First-principles data

[PET-MAD-S 1.6 (machine-learned potential)] PbGe2 [No. 187] (remark: without LO-TO splitting): highest optical phonon frequency at Γ = 250 cm^-1
[PET-OMAD-S (machine-learned potential)] ordered Sc0.5In0.5N [No. 12] (remark: without LO-TO splitting): highest optical phonon frequency at Γ = 593 cm^-1
[PBE+D3(BJ)] Mo2SSe3 [P3m1], -1.5% biaxial strain in the (0001) plane (remark: without LO-TO splitting): highest optical phonon frequency at Γ = 438 cm^-1
[GGA-PBE] alpha-Li3N, -1% biaxial strain in the (0001) plane (remark: without LO-TO splitting): highest optical phonon frequency at Γ = 662 cm^-1
[r²SCAN] rock-salt YbTe (remark: without LO-TO splitting): highest optical phonon frequency at Γ = 117 cm^-1; vs experiment: zone-centre TO phonon 98 cm⁻¹ (IR)
[GGA-PBEsol] NbHfN2 [No. 187], +1% uniaxial strain along [11-20] (remark: without LO-TO splitting): highest optical phonon frequency at Γ = 645 cm^-1
[PET-OMAD-S (machine-learned potential)] CdSnSe2 [No. 123] (remark: without LO-TO splitting): highest optical phonon frequency at Γ = 133 cm^-1
[GGA-PBE] ordered Ti0.5Zr0.5O2 [No. 119], on the lattice of HfZrO4 (remark: without LO-TO splitting): highest optical phonon frequency at Γ = 545 cm^-1; vs experiment: unstrained Ti0.5Zr0.5O2 (zirconium titanate, Zr/Ti disordered, Pbcn): highest zone-centre phonon 790 cm⁻¹ (powder, Raman spectroscopy)